First-principles data

orthorhombic perovskite ScNdO3 by revPBE → volume per atom 13.5 Å^3/atom; vs lab value: volume = 12.91 Å³/atom (diffraction)
EuK2GeSe5 [#14] by optB88-vdW → lattice constant a 11.868 Å, length of lattice vector b 9.960 Å, unit-cell parameter c 8.813 Å, β angle 89.61 deg
SnGaKSe4 [#23] by DFT (PBE) → lattice constant a 6.525 Å, length of lattice vector b 8.538 Å, unit-cell parameter c 8.492 Å
Na2O2 [P-62m] by optB86b-vdW → formation energy per atom -1.21 eV atom⁻¹; vs lab value: formation enthalpy = -515 kJ/mol (298 K)
Ag2MoO4 [Fd-3m] by PBE0 (remark: of the electrons alone, at long wavelengths) → n 2.02, Δn 0.000
rocksalt CdO by PBE0 → static dielectric constant ε_0 18.4; vs lab value: static permittivity = 21.9 (300 K, infrared reflectivity)
2H-MoSe2 [#194] by DFT (PBEsol) → volume per atom 20.2 Å^3/atom
FeOCl [#59] by r²SCAN0 → volume per atom 16.9 Å^3/atom; vs lab value: volume = 16.47 Å³/atom (diffraction)
cubic FeS2 by PBE+D3 → lattice constant a 5.347 Å; vs lab value: a = 5.429 Å (pyrite, natural mineral, XRD Rietveld)
GaY [#63] by DFT-LDA → magnetic moment per atom 0.00 μB/atom
Cr3Si-type AlMo3 by rVV10 → volume per atom 15.6 Å^3/atom
orthorhombic Cr7C3 by r²SCAN-L → lattice constant a 4.511 Å, length of lattice vector b 6.859 Å, unit-cell parameter c 12.090 Å; vs lab value: a = 4.526, b = 7.01, c = 12.142 Å (diffraction, on the paper's own axes)
Cr2GaC [P63/mmc] by HSE06 hybrid DFT → lattice constant a 2.991 Å, unit-cell parameter c 12.890 Å; vs lab value: a = 2.898, c = 12.651 Å (Cr2AlC type)
Pr3Ga3Ge2O10S3 [P-62c], on the r2SCAN structure by r²SCANh (remark: 4f levels left out) → calculated bandgap energy 4.48 eV
aragonite CaCO3 by revPBE → lattice constant a 5.944 Å, length of lattice vector b 5.060 Å, unit-cell parameter c 8.111 Å; vs lab value: a = 7.158, b = 8.476, c = 4.129 Å (diffraction, on the paper's own axes)
tetragonal RbH2PO4 by LAK → lattice constant a 7.505 Å, unit-cell parameter c 7.233 Å; vs lab value: a = 7.608, c = 7.298 Å (H2_2)